Q: What does r2SCAN give for AlCuS₂ [Pmc2₁, #26]?
A: The volume is 18.4 Å³ per atom.
Experiment gives AlCuS2 (I-42d) a volume of 18.38 Å³/atom (diffraction).